Computed values

Crystal, Symmetry, System, Theory, Remark, Result, measured
Ba3OS2, #164, "neutral S_i center, 24-atom cell, from the pure elements", DFT-PBEsol, -, ΔEf 0.21 eV, -
NbAuAl, #194, -, hybrid DFT (HSE06), -, DOS within ~0.2 eV of EF 0.398 states/eV per atom, -
VSnS4(110) surface, #74, 7.4 Å film, HSEsol, doubtful: it includes the strain energy of another functional's geometry, surface energy σ 0.31 J m⁻², -
HfZr5NbN7, #160, -, DFT (r2SCAN), -, unit-cell parameter a 3.221 Å; lattice parameter c 55.11 Å, -
W2Mo3Se10, -, "Te_Se center (site 2 of 5) in a sheet, 1 in 20", DFT (LDA), doubtful, EA 3.99 eV, -
CaMgAu4In2(11-20) surface, #166, 11.9 Å film, DFT (r2SCAN), -, ⟨dNN⟩ 2.830 Å; height difference between the highest and lowest nuclei in the film 9.811 Å; shortest interatomic distance 2.689 Å, -
HoVO4, I41/amd, -, SevenNet-0 (machine-learned potential), -, average volume per atom 13.6 Å^3/atom, volume = 13.30 Å³/atom (diffraction)
NaO2Cl, C2/c, -, HISS, -, calculated min. direct gap 5.343 eV, -
MgSc2Ir, Fm-3m, "Hf substituting for Sc, 1 in 16", DFT-PBEsol, -, DOS within ~0.4 eV of EF 0.653 states/eV per atom, -
magnesium tetraboride, #62, "Br_B center (5-fold site), 1 in 32", r²SCANh, -, calculated widest gap in the density of states around EF 1.127 eV; calculated energy separation between the highest filled and lowest empty states 1.127 eV, -
dicesium plutonium hexachloride, #164, "Se_Cl center, 1 in 18", DFT-PBEsol, -, substitution energy 2.45 eV, -
hafnium mononitride, #189, -, DFT (r2SCAN), -, average volume per atom 12.6 Å^3/atom, HfN (Fm-3m): volume = 11.53 Å³/atom (diffraction)
LiMgFeO3, C2, -, DFT (r2SCAN), -, unit-cell parameter a 5.038 Å; b-axis length 8.942 Å; lattice parameter c 2.961 Å, -
Ni6Ag2CoCu3Sn4, #8, -, hybrid DFT (HSE06), doubtful: it includes the strain energy of another functional's geometry, "E_mix (ref. Ni3AgCu2Sn2 and Ni3AgCo2Sn2, both Pm) 5.593 meV/atom", -
PtPdNi3, C2/m, "neutral Ni vacancy (next to 7 Ni, 2 Pd and 3 Pt), 30-atom cell, from the pure elements", PET-OMat-S (machine-learned potential), -, ΔEf 1.32 eV, -
Ir2Co4Pt, Imm2, -, PET-OMat-S (machine-learned potential), -, E_f 0.00 eV per atom, -
NiCu2Sn4, #166, -, hybrid DFT (HSE06), -, calculated band-gap energy 0.00 eV, -
Si4Ge3Sn, Cmm2, "B substituting for Si (next to 1 Ge, 2 Si and 1 Sn), 1 in 16", DFT (r2SCAN), -, unit-cell parameter a 7.903 Å; b-axis length 7.951 Å; lattice parameter c 5.624 Å; average distance from the dopant site to its 4 nearest neighbors 2.151 Å; ΔV_atom/V_atom -2.723 %, -
Sc5GaTe4(110) surface, #87, 12.9 Å film, DFT-PBEsol, -, electron work function 3.44 eV, -
TiMoC, #160, "neutral V_C center (site 2 of 2), 24-atom cell, from the pure elements", DFT (LDA), doubtful: it includes the strain energy of another functional's geometry, ΔEf 2.21 eV, -
Au2Cu, I4/mmm, -, hybrid DFT (HSE06), doubtful: it includes the strain energy of another functional's geometry, E_f -0.06 eV per atom, -
Ti2Sn3SSe9, #8, "two-dimensional crystal, 1 layer", rVV10, -, ⟨dNN⟩ 2.611 Å; z_max − z_min of the atomic positions 3.898 Å; unit-cell parameter a 3.727 Å; b-axis length 16.68 Å, -
Ge3Si7C2, #156, "neutral V_Si center (site 7 of 7), 48-atom cell, from the pure elements", DFT (r2SCAN), -, ΔEf 2.99 eV, -
W2Pt3Pd(110) surface, #25, 6.8 Å film, vdW-DF2, -, DOS within ~0.2 eV of EF 0.723 states/eV per atom, -